Simulation summary

According to r²SCAN+SOC, HfZrAg2 (space group P4mm, no. 99) has an energy of formation of -0.12 eV/atom.
According to HSE06, Pb2CdS3 (space group Cmcm) has a lattice constant a of 5.890 Å, a lattice constant b of 17.10 Å, a lattice constant c of 5.883 Å, a density of 6.982 g/cm³ and a mean distance to the nearest neighbour of 2.706 Å.
At the HISS level, FeMn4 (space group I4/m, no. 87) (at p = 4 GPa) (remark: doubtful: the run may have ended in a false, metastable or unconverged electronic or spin state) shows a calculated band gap of 0.00 eV.
According to LDA, Nowotny–Juza lithium zinc nitride has a volume of 9.2 Å³/atom. Measurements on it find a volume of 9.67 Å³/atom (diffraction).